Simulation summary

Formula  Symmetry  System  Functional  Remark  ΔHf [eV/atom]  lab value
InPd₂RuMg₃Ge₂  Amm2  -  optB88-vdW  doubtful: it includes the strain energy of another functional's geometry  -0.43  -
In2AlP3  Cmc21  -  PET-OMat-S (machine-learned potential)  -  -0.34  -
Zn₃P₂O₈  P-1  -  SCAN+rVV10  doubtful: it includes the strain energy of another functional's geometry  -2.20  Zn3P2O8 (phase not stated): formation enthalpy = -2892 kJ/mol (298 K)
palladium germanide Pd₃Ge  Pnma  -  HSE06  doubtful: it includes the strain energy of another functional's geometry  -0.62  -
hexagonal Ga2S3  P61  -  HSE06  doubtful: it includes the strain energy of another functional's geometry  -0.77  Ga2S3 (Cc): formation enthalpy = -516 kJ/mol, or -1.07 eV/atom (298 K, thermochemical tables)
Ti3Pd3Ge2Si  P-62m  -  LDA  doubtful: it includes the strain energy of another functional's geometry  -0.80  -
Rh-Cu-Ni compound Rh₃Cu₃Ni₂  Amm2  -  rMS-RPBEl  doubtful: it includes the strain energy of another functional's geometry  0.12  -
Sc-U-Re compound Sc₃URe₈  P3m1  -  r²SCAN  doubtful  -0.27  -
Ba₄SiGe  R-3m  -  r²SCAN  -  -0.51  -
Y-Ir-Ag compound Y₄IrAg₃  P4/mmm  -  PBEsol  -  -0.46  -
Al₂HgInNb₈C₄  Imm2  -  SOGGA  doubtful: it includes the strain energy of another functional's geometry  -0.54  -
hafnium titanium carbide HfTi₄C₅  I4/mmm  -  OFR2  doubtful: it includes the strain energy of another functional's geometry  -1.02  -
Zr₂I₅Br  Amm2  -  optB88-vdW  -  -1.54  -
Ru-Co compound RuCo₃  P-3m1  -  r²SCAN  -  0.10  -
lead mercury telluride Pb₅HgTe₆  C2/m  -  PET-MAD-S 1.6 (machine-learned potential)  -  -0.44  -
scandium indium aluminum nitride Sc₃In₂AlN₆  P2/m  -  LDA  doubtful: it includes the strain energy of another functional's geometry  -1.33  -
CuAu3  P63/mmc  -  PET-MAD-S 1.6 (machine-learned potential)  -  0.00  CuAu3 (phase not stated): formation enthalpy = -16.1 kJ/mol (298 K)
tantalum tungsten rhenium selenide TaW₂ReSe₈  Pmm2  -  LDA  doubtful: it includes the strain energy of another functional's geometry  -0.56  -
CoTeO₃  Pnma  -  HSE06  not the ground state  -1.19  -
In₄Cr₂SeS₇  Cm  -  PBEsol  -  -0.57  -
PtHfSe₃Te  C2/m  nanosheet, 1-layer-thick film  r2SCAN+rVV10  doubtful: it includes the strain energy of another functional's geometry  -0.76  -
magnesium indium oxide MgIn₅O₈  F-43m  -  LDA  doubtful: it includes the strain energy of another functional's geometry  -1.97  -
lithium oxide Li₂O  P4₂/mnm  -  optB88-vdW  -  -2.03  Li2O (anti-CaF2 type, Fm-3m): formation enthalpy = -599.1 kJ/mol
Pd3Sn  I4/mmm  -  HSE06  doubtful: it includes the strain energy of another functional's geometry  -0.68  -
sodium silver indium chloride NaAg₂InCl₆  R3  -  PBEsol  -  -1.01  -
barium silver fluoride BaAgF₆  C2/m  -  LDA  doubtful  -2.34  -
Zr-Mo-Au compound Zr₂MoAu  P4/mmm  -  r2SCAN+SOC  doubtful: it includes the strain energy of another functional's geometry  -0.39  -
europium copper gold germanide Eu₂Cu₃AuGe₄  C222  -  SevenNet-l3i5 (machine-learned potential)  -  -0.46  -
tin hafnium selenide SnHfSe₃  P2₁/m  -  optB88-vdW  -  -1.01  -
HfGe  Cmcm  -  PBEsol  -  -0.71  -
tungsten molybdenum selenide WMo₄Se₁₀  Cm  -  optPBE-vdW  doubtful: it includes the strain energy of another functional's geometry  -0.62  -
Mg3Rh3In  R-3m  -  LDA  doubtful: it includes the strain energy of another functional's geometry  -0.46  -